{"compound": "Ca2Zn3Ga4Al", "space_group": "P-4m2", "method": "r2SCAN meta-GGA", "remark": "metallic, and in good metals electrons carry most of the heat", "K/μ": 1.56, "longitudinal sound velocity [km s⁻¹]": 4.93, "transverse acoustic velocity [km s⁻¹]": 2.90, "Debye velocity [km s⁻¹]": 3.21, "Debye temperature [K]": 359, "minimum lattice thermal conductivity κ_min [W/(m·K)]": 0.84}
{"compound": "Ca2MgSe3", "space_group": "Immm", "method": "r2SCAN meta-GGA", "effective mass of electrons along the crystallographic a axis [mₑ]": 0.38, "electron effective mass me* along the c direction [mₑ]": 0.41, "electron effective mass along b [mₑ]": 0.54}
{"compound": "Ta2VO6", "space_group": "P-31m", "method": "r2SCAN+U", "remark": "Some of its fitted couplings may be false, so none of these values can be relied on", "antiferromagnetic ordering temperature [K]": 9.9, "mean-field transition temperature TMF [K]": 14, "paramagnetic Curie–Weiss temperature [K]": -6.5, "magnon energy bandwidth [meV]": 2.8, "spin-wave velocity along the fastest direction [km s⁻¹]": 1.2, "lowest spin-wave speed c_min [km s⁻¹]": 0.79, "experiment": "Ta2VO6 (P42/mnm): Néel temperature 21 K (give or take 1)"}
{"compound": "Mg₃TiTa₃N₈", "space_group": "#166", "method": "r2SCAN meta-GGA", "Ti 3d partial density of states at the Fermi level per eV per Ti atom": 0.23, "Ta 5d partial density of states at the Fermi level per eV per Ta atom": 0.49, "N 2p partial density of states at the Fermi level per eV per N atom": 0.083}